Task: estimate the r2SCAN meta-GGA result for Pd2AuCu3 (space group P4/mmm).
Answer: density of states N(E) averaged over approximately EF ± 0.2 eV 0.241 states/eV per atom

Task: estimate the WC result for tetragonal Pd3W (space group I4/mmm) (uniaxially strained by +2% along [110]).
Answer: density of states N(E) averaged over approximately EF ± 0.2 eV 0.693 states/eV per atom and average electron speed at the Fermi level 3.759 10⁵ m/s

Task: estimate the DFT-LDA result for trigonal C2Hf3N (space group P-3m1).
Answer: density of states N(E) averaged over approximately EF ± 0.2 eV 0.160 states/eV per atom

Task: estimate the r²SCAN+SOC result for L10 FePt (space group P4/mmm) (+3% uniaxial strain along [100], other dimensions held).
Answer: density of states N(E) averaged over approximately EF ± 0.2 eV 0.666 states/eV per atom, highest spin magnetic moment among all atomic sites 3.285 μB and maximum magnitude of the site-projected orbital moment 0.062 μB
In the lab, FePt (P4/mmm) shows an ordered moment of 2.8 μB (for Fe, by neutron diffraction, on a bulk sample).

Task: estimate the HSE12s result for hexagonal GaZn5 (space group P-6m2).
Answer: density of states N(E) averaged over approximately EF ± 0.2 eV 0.196 states/eV per atom

Q: What does GGA-PBEsol give for cubic CoPtSi (space group F-43m)?
A: The density of states N(E) averaged over approximately EF ± 0.2 eV is 0.511 states/eV per atom, the average electron speed at the Fermi level is 5.694 10⁵ m/s, the G_VRH is 78.71 GPa, the Young's modulus (Voigt–Reuss–Hill average) is 211.2 GPa, the elastic constant C11 is 376.2 GPa and the elastic constant C12 is 145.0 GPa.

Q: What does HSE06 hybrid DFT give for orthorhombic C4Mo3Ti (space group Cmmm) (at the lattice parameters of Nb3TiC4)?
A: The density of states N(E) averaged over approximately EF ± 0.2 eV is 0.450 states/eV per atom.

Task: estimate the vdW-DF result for tetragonal Al5LaRh (space group P4/mmm).
Answer: density of states N(E) averaged over approximately EF ± 0.2 eV 0.280 states/eV per atom

Q: What does HISS+SOC give for orthorhombic CuPt2Zn (space group Pmmm)?
A: The density of states N(E) averaged over approximately EF ± 0.2 eV is 0.248 states/eV per atom and the average electron speed at the Fermi level is 9.727 10⁵ m/s.

Q: What does vdW-DF3-opt1 give for TiW2 (space group Fd-3m)?
A: The density of states N(E) averaged over approximately EF ± 0.2 eV is 0.492 states/eV per atom.

Q: What does r²SCAN-L give for tetragonal AlGaTi (space group P4/nmm)?
A: The density of states N(E) averaged over approximately EF ± 0.2 eV is 0.539 states/eV per atom.

Task: estimate the r²SCAN+SOC result for tetragonal CuSi2 (space group P4/mmm).
Answer: density of states N(E) averaged over approximately EF ± 0.2 eV 0.297 states/eV per atom

Task: estimate the GGA-PBEsol result for monoclinic C2Sc2V (space group C2/c).
Answer: density of states N(E) averaged over approximately EF ± 0.2 eV 0.557 states/eV per atom, G_VRH 103.4 GPa, Young's modulus (Voigt–Reuss–Hill average) 249.6 GPa, Poisson's ratio (Voigt–Reuss–Hill average) 0.207, longitudinal wave velocity of the polycrystalline aggregate 8.226 km/s and polycrystalline shear wave velocity 4.997 km/s

Q: What does DFT-LDA give for AlB3P2As2 (space group P3m1) (+2% biaxial strain in the (0001) plane)?
A: The density of states N(E) averaged over approximately EF ± 0.2 eV is 0.124 states/eV per atom, the E_strain is 7.983 meV atom⁻¹ and the ⟨σ∥⟩ (tension positive) is 4.944 GPa.

Q: What does OFR2 give for orthorhombic GaLi2 (space group Cmcm)?
A: The density of states N(E) averaged over approximately EF ± 0.2 eV is 0.229 states/eV per atom.

Q: What does GGA-PBEsol give for cubic NbRh (space group Pm-3m)?
A: The density of states N(E) averaged over approximately EF ± 0.2 eV is 1.701 states/eV per atom and the average electron speed at the Fermi level is 4.064 10⁵ m/s.